Simulation summary

We ran AM05 on PbSi5Ge6 in P3m1 (+2% uniaxial strain along [0001]) and found that its DOS near E_F (about ±0.4 eV) is 0.136 states/eV per atom, its elastic strain energy is 2.452 meV atom⁻¹ and its uniaxial normal stress (compression negative) is 1.821 GPa. When Heusler MnRh₂Ge is calculated with LAK, the net magnetic moment μ is 1.26 μB/atom. In experiments on MnRh2Ge (Fm-3m), the net moment is 1.16 μB/atom. When CdPbSSe in R3m (+1.5% equibiaxial strain in (11-20), other strain components zero) is calculated with GGA-PBEsol, the mean distance to the closest neighbouring atom is 2.833 Å, the minimum distance from Pb to its nearest neighbors is 2.991 Å and the distance from Pb to its farthest first-shell neighbor is 3.035 Å. We ran HSE06@PBE on K₄ZnSb₂ in C222₁ and found that its calculated bandgap energy is 1.52 eV. We ran GGA-PBE on KAgIn₂Se₄ in I-4 (at a pressure of 2 GPa) and found that its relative volume change is -11.83 %. When WMoS4 in P-6m2 is calculated with PBE+D3(BJ), the total (electronic + ionic) dielectric constant is 12.3. When SnGeSeTe in Pm (+1.8% shear deformation between [100] and [010]) is calculated with rev-vdW-DF2, the calculated bandgap energy is 0.42 eV. When WVO₄ in Pmma (ferromagnetic order) is calculated with GGA-PBE, the DOS near E_F (about ±0.4 eV) is 0.516 states/eV per atom and the spin polarization near the Fermi level is 30.09 %. We ran revPBE on Cs2LiAlH6 in Fm-3m and found that its average electron effective mass is 0.45 m₀. When Nb₄VC₂N₃ in Cm (ε_biax = -2% in the (001) plane) is calculated with GGA-PBEsol, the DOS near E_F (about ±0.2 eV) is 0.462 states/eV per atom, the elastic strain energy is 16.81 meV atom⁻¹ and the mean biaxial stress (tension positive) is -13.27 GPa. We ran HSE06@PBE on AsI₃ in R-3 and found that its calculated direct band gap is 2.773 eV. When WMoO₆ in Pmc2₁ is calculated with rVV10, the distance from Mo to its farthest first-shell neighbor is 2.133 Å. When orthorhombic Sr2Si in Pnma (-1.5% biaxial strain in the (010) plane) is calculated with GGA-PBE, the lattice constant a is 8.008 Å, the lattice parameter b is 5.208 Å, the c is 9.466 Å, the density is 3.421 g/cc, the mean distance to the closest neighbouring atom is 3.172 Å and the minimum distance from Si to its nearest neighbors is 3.149 Å. When Sr2Si (Pnma) is measured, a = 8.11, b = 5.15, c = 9.54 Å (diffraction, on the paper's own axes). We ran r²SCAN on InAlNSb in P3m1 (remark: doubtful) and found that its average band velocity magnitude at E_F is 4.534 10⁵ m/s. We ran MACE-MPA-0 (machine-learned potential) on Pb₂AlNbO₆ in P4/mmm and found that its lowest optical phonon frequency at Γ (imaginary shown as negative) is -99.77 1/cm. We ran GLLB-SC on SrGa₂As₂ in P2₁/c and found that its hole conductivity effective mass (directional harmonic mean) is 0.634 m₀.